DFT results

## cadmium mercury telluride CdHg2Te3 (Pmm2), Hg_i^0 defect, calculated in a cell of 24 atoms
HSE06 results
theoretical largest energy gap near the Fermi level: 0.521 eV
theoretical highest occupied to lowest unoccupied eigenvalue gap: 0.521 eV

## LiNbO3-type ZnSnO3 (R3c), Nb substituting for Sn, 25% Nb
HSE06+SOC results
remark: doubtful: the moment doesn't fit the electron count, so bands are partly filled on this k-mesh
theoretical largest energy gap near the Fermi level: 3.538 eV
theoretical highest occupied to lowest unoccupied eigenvalue gap: 0.000 eV
net μ_spin per cell: 0.749 Bohr magnetons
max. atomic spin moment m_s: 0.573 Bohr magnetons
highest atom-resolved orbital moment m_L in absolute value: 0.448 Bohr magnetons
measured: undoped ZnSnO3 (R3c): band gap = 3.4 eV

## GeBi4STe6 (P-3m1)
LDA results
theoretical largest energy gap near the Fermi level: 0.307 eV
theoretical highest occupied to lowest unoccupied eigenvalue gap: 0.307 eV

## wolframite-type InVO4 (P2/c), Hg substituting for In, 1 in 4
r2SCAN+rVV10 results
theoretical largest energy gap near the Fermi level: 1.431 eV
theoretical highest occupied to lowest unoccupied eigenvalue gap: 0.000 eV

## strontium gold oxide SrAuO2 (C2/m)
DD-RSH-CAM results
theoretical largest energy gap near the Fermi level: 3.816 eV
theoretical highest occupied to lowest unoccupied eigenvalue gap: 3.816 eV

## indium gallium aluminum nitride InGa3Al2N6 (C2)
HSE06 results
theoretical largest energy gap near the Fermi level: 3.098 eV
theoretical highest occupied to lowest unoccupied eigenvalue gap: 3.098 eV

## B5N4P (Imm2), neutral B vacancy (next to 3 N), 70-atom cell
HSE06 results
theoretical largest energy gap near the Fermi level: 0.609 eV
theoretical highest occupied to lowest unoccupied eigenvalue gap: 0.000 eV

## lithium manganese bromide Li2MnBr5 (Cm), Sn_Mn defect, 1-in-4 replacement
HSE06 results
remark: doubtful: the moment doesn't fit the electron count, so bands are partly filled on this k-mesh
theoretical largest energy gap near the Fermi level: 1.443 eV
theoretical highest occupied to lowest unoccupied eigenvalue gap: 0.000 eV
net μ_spin per cell: 4 Bohr magnetons
max. atomic spin moment m_s: 4.349 Bohr magnetons

## Mg7ZnO8 (Cm), neutral O vacancy (site 2 of 8), 32-atom cell
PBEsol results
theoretical largest energy gap near the Fermi level: 1.854 eV
theoretical highest occupied to lowest unoccupied eigenvalue gap: 1.854 eV

## BSF (P2_1/m), S_i^0 defect, calculated in a cell of 24 atoms
DD-r2SCANH results
theoretical largest energy gap near the Fermi level: 5.357 eV
theoretical highest occupied to lowest unoccupied eigenvalue gap: 5.357 eV

## post-perovskite MgGeO3 (Cmcm), Pt substituting for Ge, 1 in 6
GW (G0W0 from r2SCAN) results
theoretical largest energy gap near the Fermi level: 4.857 eV
theoretical highest occupied to lowest unoccupied eigenvalue gap: 4.857 eV
measured: undoped MgGeO3 (Pbca): optical gap = 5.68 eV (polycrystal, 295 K, diffuse reflectance)

## Mg2Ge3O8 (P63mc), neutral Li interstitial, 26-atom cell
PBEsol results
theoretical largest energy gap near the Fermi level: 2.607 eV
theoretical highest occupied to lowest unoccupied eigenvalue gap: 0.000 eV

## Ta8Ca8SO27 (Pmm2)
PBEsol results
theoretical largest energy gap near the Fermi level: 1.874 eV
theoretical highest occupied to lowest unoccupied eigenvalue gap: 1.874 eV

## tetragonal double perovskite AuAgCs2Cl6, I_Cl defect (next to 1 Au), 1-in-18 replacement
B3LYP results
theoretical largest energy gap near the Fermi level: 1.590 eV
theoretical highest occupied to lowest unoccupied eigenvalue gap: 1.508 eV

## GaIn3SeS3 (Pm), Pb_In defect (next to 1 In and 3 S), 1-in-12 replacement
PBEsol results
remark: doubtful: it relaxed to a cell whose proportions differ from the given one's by over 8%
theoretical largest energy gap near the Fermi level: 0.254 eV
theoretical highest occupied to lowest unoccupied eigenvalue gap: 0.000 eV

## indium chromium gallium fluoride InCrGaF6 (C2), H_i^0 defect, calculated in a cell of 27 atoms
HSE06 results
theoretical largest energy gap near the Fermi level: 2.914 eV
theoretical highest occupied to lowest unoccupied eigenvalue gap: 2.914 eV
net μ_spin per cell: 11 Bohr magnetons
max. atomic spin moment m_s: 3.301 Bohr magnetons

## titanium tin sulfide TiSnS4 (P-3m1)
HSE12s results
theoretical largest energy gap near the Fermi level: 1.167 eV
theoretical highest occupied to lowest unoccupied eigenvalue gap: 1.167 eV

## Zn3SSe2 (Cc), Cl_S defect, 1-in-6 replacement
HSE06 results
theoretical largest energy gap near the Fermi level: 2.457 eV
theoretical highest occupied to lowest unoccupied eigenvalue gap: 0.000 eV

## TeOSe (P2_1/m)
r2SCAN+D3(BJ) results
theoretical largest energy gap near the Fermi level: 1.531 eV
theoretical highest occupied to lowest unoccupied eigenvalue gap: 1.531 eV

## indium aluminum arsenide InAl2As3 (P3m1), Ge_As defect (site 2 of 6), 1-in-24 replacement
HSE06 results
theoretical largest energy gap near the Fermi level: 1.506 eV
theoretical highest occupied to lowest unoccupied eigenvalue gap: 0.000 eV

## LiBC4N4 (P-43m)
optB88-vdW results
theoretical largest energy gap near the Fermi level: 6.428 eV
theoretical highest occupied to lowest unoccupied eigenvalue gap: 6.428 eV

## tetragonal InAgS2, P_In defect, 1-in-8 replacement
rev-vdW-DF2 results
theoretical largest energy gap near the Fermi level: 0.357 eV
theoretical highest occupied to lowest unoccupied eigenvalue gap: 0.357 eV
measured: undoped InAgS2 (chalcopyrite, I-42d): band gap = 1.9 eV

## Al2Cu2Se3Te (C2), Ag_Cu defect, 25% Ag substitution
HSE06 results
theoretical largest energy gap near the Fermi level: 2.079 eV
theoretical highest occupied to lowest unoccupied eigenvalue gap: 2.079 eV

## BiNbO4 (P-1), Ta substituting for Nb (site 2 of 2), 1 in 4
DD-r2SCANH results
theoretical largest energy gap near the Fermi level: 4.319 eV
theoretical highest occupied to lowest unoccupied eigenvalue gap: 4.319 eV
measured: undoped BiNbO4 (P-1): band gap = 3.36 eV (powder, diffuse reflectance)

## Pb6S4SeTe (Cm), v_Pb^0 defect (next to 1 S, 2 Se and 2 Te), calculated in a cell of 36 atoms
DSH results
theoretical largest energy gap near the Fermi level: 1.265 eV
theoretical highest occupied to lowest unoccupied eigenvalue gap: 1.265 eV

## Pb3Cd2S5 (C2/m)
WC results
theoretical largest energy gap near the Fermi level: 0.867 eV
theoretical highest occupied to lowest unoccupied eigenvalue gap: 0.867 eV

## CaPd3Ti4O12 (Im-3)
HSE06 results
theoretical largest energy gap near the Fermi level: 2.122 eV
theoretical highest occupied to lowest unoccupied eigenvalue gap: 2.122 eV

## NiIn2SnO6 (R3), neutral In interstitial, 40-atom cell
HSE06 results
remark: doubtful: the moment doesn't fit the electron count, so bands are partly filled on this k-mesh
theoretical largest energy gap near the Fermi level: 0.555 eV
theoretical highest occupied to lowest unoccupied eigenvalue gap: 0.000 eV
net μ_spin per cell: 6.75 Bohr magnetons
max. atomic spin moment m_s: 1.717 Bohr magnetons

## Re2SSe3 (P-1), Sb_Se defect (site 2 of 3), 1-in-18 replacement
HSE06+D3(BJ) results
theoretical largest energy gap near the Fermi level: 0.799 eV
theoretical highest occupied to lowest unoccupied eigenvalue gap: 0.000 eV

## Zn4STe3 (R3m), Sb_Te defect (site 2 of 3), 1-in-12 replacement
r²SCAN results
remark: doubtful: the moment doesn't fit the electron count, so bands are partly filled on this k-mesh
theoretical largest energy gap near the Fermi level: 0.645 eV
theoretical highest occupied to lowest unoccupied eigenvalue gap: 0.000 eV

## ZnGeO3 ilmenite
B3LYP results
theoretical largest energy gap near the Fermi level: 4.414 eV
theoretical highest occupied to lowest unoccupied eigenvalue gap: 4.414 eV

## Al3CuAs2Se2 (P-4m2), Ge_Al defect (next to 2 As and 2 Se), 1-in-12 replacement
HSE06 results
theoretical largest energy gap near the Fermi level: 0.600 eV
theoretical highest occupied to lowest unoccupied eigenvalue gap: 0.000 eV